1. K2TlVSe4 (I-42m, tetragonal): PET-OMat-S+D3(BJ) (machine-learned potential) (remark: without LO-TO splitting) top optical phonon 370 cm-1
2. ε-Au3In, -2% [001] uniaxial strain: PET-MAD-S 1.6 (machine-learned potential) (remark: without LO-TO splitting) top optical phonon 138 cm-1
3. HfNb2Mo (P4/mmm, tetragonal): DFT (PBEsol) (remark: without LO-TO splitting) top optical phonon 230 cm-1
4. KScS2 (P-3m1, trigonal): hybrid DFT (HSE06) (remark: without LO-TO splitting) top optical phonon 350 cm-1
5. RuPtNiAl3 (P4mm, tetragonal): SevenNet-l3i5 (machine-learned potential) (remark: without LO-TO splitting) top optical phonon 341 cm-1
6. Ga4C3 (R-3m), on the lattice of Al4C3: DFT (PBEsol) (remark: without LO-TO splitting) top optical phonon 783 cm-1
7. TiNiIrSn (I-4m2, tetragonal), using the TiIrRhSn cell parameters: hybrid DFT (HSE06) (remark: doubtful: differences from other cells or methods may come from unequal k-meshes, smearings or other settings; without LO-TO splitting) top optical phonon 261 cm-1
8. Pt4Hg (R-3m, rhombohedral): DFT (PBEsol) (remark: without LO-TO splitting) top optical phonon 185 cm-1
9. CaCr2As2 (P-3m1, trigonal): DFT (PBEsol) (remark: not the ground state; without LO-TO splitting) top optical phonon 257 cm-1
10. MgAuZn2Se4 (I-42m): PET-OMAD-S (machine-learned potential) (remark: without LO-TO splitting) top optical phonon 289 cm-1
11. ZnTl2Cl2 (I4/mmm, tetragonal): DFT (PBEsol) (remark: without LO-TO splitting) top optical phonon 149 cm-1
12. In2SnSTe2 (P3m1, trigonal), using the In2GeSTe2 cell parameters: SevenNet-0 (machine-learned potential) (remark: without LO-TO splitting) top optical phonon 161 cm-1
13. In2Al2P3Sb (R3m, rhombohedral), ε_biax = +2% in the (11-20) plane: HISS (remark: without LO-TO splitting) top optical phonon 437 cm-1
14. xenotime-type GdAsO4: DFT (PBEsol) (remark: without LO-TO splitting) top optical phonon 847 cm-1; vs measured: highest zone-centre phonon 887 cm⁻¹ (polarised Raman)
15. anticotunnite Li2S, -1.5% biaxial (100) strain at constant perpendicular cell length: DFT (r2SCAN) (remark: without LO-TO splitting) top optical phonon 490 cm-1; vs measured: unstrained Li2S (Fm-3m): highest zone-centre phonon 373 cm⁻¹ (powder, Raman spectroscopy)
16. YNi2Al3 (P6/mmm, hexagonal), using the YPd2Al3 cell parameters: DFT (r2SCAN) (remark: without LO-TO splitting) top optical phonon 434 cm-1
17. In2GaAlAs3P (Cm, monoclinic), ε_biax = -1% in the (001) plane: DFT (PBEsol) (remark: without LO-TO splitting) top optical phonon 355 cm-1
18. PdAg3 (I4/mmm): hybrid DFT (HSE06) (remark: without LO-TO splitting) top optical phonon 175 cm-1
19. PbZrO3 (P21/m, monoclinic), under an applied pressure of 12 GPa: DFT (PBEsol) (remark: without LO-TO splitting) top optical phonon 680 cm-1
20. SrPdF6 (Fm-3m, cubic): DFT (PBEsol) (remark: without LO-TO splitting) top optical phonon 610 cm-1
21. SrPdH4 (Immm, orthorhombic): PET-OMAD-S (machine-learned potential) (remark: without LO-TO splitting) top optical phonon 1918 cm-1
22. zinc-blende CdSe (F-43m, cubic), -1.5% [110] uniaxial strain: hybrid DFT (HSE06) (remark: without LO-TO splitting) top optical phonon 165 cm-1; vs measured: unstrained CdSe (zincblende, F-43m): zone-centre TO phonon 169 cm⁻¹ (300 K)
23. TiCu2Pt2 (I4/mmm, tetragonal): DFT (PBEsol) (remark: without LO-TO splitting) top optical phonon 280 cm-1
24. In3B4P4As3 (R3m, rhombohedral): PET-OMat-S (machine-learned potential) (remark: without LO-TO splitting) top optical phonon 745 cm-1